{"formula": "HfV2N", "sg": "Cmmm, No. 65", "case": "with the lattice vectors of HfTi2N", "xc": "r²SCAN+rVV10", "magnetization M [μB per atom]": 0.23}
{"formula": "Ir3Co4", "sg": "R3m, No. 160", "case": "ε_[1-100] = -2%, uniaxial", "xc": "PBEsol", "magnetization M [μB per atom]": 0.94}
{"formula": "MnFe2Sn3", "sg": "Cmmm, No. 65", "xc": "LDA", "magnetization M [μB per atom]": 0.95}
{"formula": "VAu4", "sg": "C2/m, No. 12", "xc": "v2-sregTM", "magnetization M [μB per atom]": 0.00, "lab value": "VAu4 (Ni4Mo type, I4/m): saturation moment per atom = 0.184 μB"}
{"formula": "CoIr2Pd3", "sg": "R32, No. 155", "case": "with the lattice vectors of CoNi2Pd3", "xc": "PBEsol", "magnetization M [μB per atom]": 0.34}
{"formula": "GdPdSn", "sg": "P-62m, No. 189", "case": "with the lattice vectors of GdPdAl", "xc": "r2SCAN", "magnetization M [μB per atom]": 2.46}
{"formula": "Rh3Co4Ti", "sg": "Pmm2", "case": "on the lattice of Rh3Co4Ni", "xc": "r2SCAN", "remark": "doubtful", "magnetization M [μB per atom]": 0.87}
{"formula": "Fe3Se4", "sg": "Fd-3m", "xc": "PBEsol", "remark": "not the ground state", "magnetization M [μB per atom]": 0.53, "lab value": "Fe3Se4 (C2/m): saturation moment per atom = 0.1286 μB (powder, experimental value quoted from Lambert-Andron 1969)"}
{"formula": "Ba2PtNiO6", "sg": "Fm-3m, No. 225", "xc": "WC", "magnetization M [μB per atom]": 0.40}
{"formula": "GdAu2Ge2", "sg": "I4/mmm, No. 139", "xc": "PBEsol", "magnetization M [μB per atom]": 1.38}
{"formula": "CoAg", "sg": "R-3m, No. 166", "case": "P = 4 GPa", "xc": "LDA", "magnetization M [μB per atom]": 0.81}
{"formula": "NaCrSe2", "sg": "P-3m1", "xc": "HISS", "magnetization M [μB per atom]": 0.75, "lab value": "NaCrSe2 (R-3m): saturation moment per atom = 0.75 μB (single crystal, in a saturating field, 2 K, SQUID magnetometry)"}
{"formula": "C8H12Cl4N4O2V2", "sg": "P-1, No. 2", "case": "P = 2 GPa", "xc": "optB88-vdW+U", "magnetization M [μB per atom]": 0.06}
{"formula": "BaMnAs", "sg": "P4/nmm, No. 129", "case": "P = 4.5 GPa", "xc": "LDA", "magnetization M [μB per atom]": 0.60}
{"formula": "Mn2Mo3Pt2Ni3", "sg": "P4/mmm, No. 123", "xc": "r²SCAN-L", "magnetization M [μB per atom]": 0.82}
{"formula": "C4H12Cl2CoN20", "sg": "P4nc", "case": "at 16 GPa", "xc": "BLYP+U", "magnetization M [μB per atom]": 0.08}
{"formula": "Ca2FeO3Cl", "sg": "P4/nmm, No. 129", "case": "biaxially strained by -1% in the (001) plane", "xc": "r2SCAN", "magnetization M [μB per atom]": 0.67}
{"formula": "Mo3MnAl2C2", "sg": "P3m1", "xc": "r2SCAN", "magnetization M [μB per atom]": 0.27}
{"formula": "Li3NiO2", "sg": "P4_2/mnm, No. 136", "xc": "PBEsol", "magnetization M [μB per atom]": 0.17}
{"formula": "Pd9Ni2Se", "sg": "P4/mmm, No. 123", "xc": "r2SCAN", "remark": "doubtful", "magnetization M [μB per atom]": 0.40}
{"formula": "Fe5Pt4Ni", "sg": "P4/mmm, No. 123", "xc": "PBEsol", "magnetization M [μB per atom]": 1.61}
{"formula": "CrAlF6", "sg": "P4/mmm, No. 123", "case": "↑↑↓", "xc": "HSE06", "magnetization M [μB per atom]": 0.12}
{"formula": "InSnCrCl6", "sg": "P3, No. 143", "case": "[1-100], [11-20] shear strain component = +1.5%", "xc": "vdW-DF-cx", "magnetization M [μB per atom]": 0.33}
{"formula": "TlCoF3", "sg": "P4/mmm", "xc": "SCAN", "magnetization M [μB per atom]": 0.00}